First-principles data

Task: estimate the BEEF-vdW result for CrB-type NbB [Cmcm].
Answer: unit cell dimension a 3.306 Å, b 8.758 Å and unit cell dimension c 3.171 Å
When NbB (Cmcm) is measured, a = 3.296, b = 8.722, c = 3.165 Å (polycrystal, 295 K, powder X-ray diffraction, on the paper's own axes).

Q: What does HSE06+D3 give for DyFeO3 [Pnma, no. 62]?
A: The mean atomic volume is 10.9 Å³ per atom.
In experiments on it, the volume is 11.31 Å³/atom (293 K, diffraction).

Q: What does HSEsol give for KTP-type RbTiO(AsO4)?
A: The static relative permittivity is 16.8.

Q: What does vdW-DF2 give for γ-Sn3N4?
A: The formation energy is 0.38 eV per atom.

Task: estimate the r2SCAN meta-GGA result for CsCl-type CsBr.
Answer: formation energy -2.03 eV per atom
As measured, it has a formation enthalpy of -405.4 kJ/mol, or -2.101 eV/atom (cubic, 298 K).

Q: What does PBE0 give for BaGd2CuO5 [Pnma]?
A: The formation energy is -2.77 eV per atom.

Q: What does HSE06 hybrid DFT give for Rb3Sb2Br9 [P-3m1, no. 164]?
A: The unit cell dimension a is 7.986 Å and the unit cell dimension c is 9.749 Å.
When it is measured, a = 7.939, c = 9.718 Å (diffraction).

Task: estimate the rVV10 result for delafossite CuGaO2 [R-3m].
Answer: unit cell dimension a 3.034 Å and unit cell dimension c 17.394 Å
In experiments on it, a = 2.977, c = 17.171 Å (delafossite).

Q: What does r2SCAN+rVV10 give for Nb2SnC MAX phase?
A: The C33 is 276 GPa, the C44 is 110 GPa and the C66 is 80.8 GPa.

Task: estimate the r2SCANh result for beta-LiGaO2.
Answer: unit cell dimension a 5.383 Å, b 6.334 Å and unit cell dimension c 4.992 Å
In the lab, LiGaO2 (Pna21) shows a = 5.402, b = 6.372, c = 5.007 Å (orthorhombic wurtzite-like, 300 K, Pna21 setting, on the paper's own axes).

Q: What does r2SCAN meta-GGA give for C15 GdFe2?
A: The total magnetic moment per atom is 1.12 μ_B/atom.
When it is measured, the saturation moment per atom is 1.13 μB (MgCu2 type).

Q: What does r2SCAN meta-GGA give for Pb2O3 [P21/c, no. 14]?
A: The unit cell dimension a is 7.603 Å, the b is 5.678 Å, the unit cell dimension c is 7.883 Å and the unit-cell angle β is 113.00 deg.

Q: What does RPBE give for Mg10Si3O14(OH)4 [Pnn2, no. 34]?
A: The mean atomic volume is 9.5 Å³ per atom.
In the lab, it shows a volume of 8.94 Å³/atom (diffraction).

Q: What does r2SCAN0 give for SrFe2As2 [I4/mmm, no. 139] (remark: in its own antiferromagnetic order)?
A: The total magnetic moment per atom is 0.00 μ_B/atom.

Task: estimate the DFT (PBE) result for CsCl-type GdRh.
Answer: mean atomic volume 20.8 Å³ per atom
Experimentally, it has a volume of 20.27 Å³/atom (diffraction).

Task: estimate the optB88-vdW result for spinel CdFe2O4 [Fd-3m, no. 227].
Answer: Fe spin moment 3.58 Bohr magnetons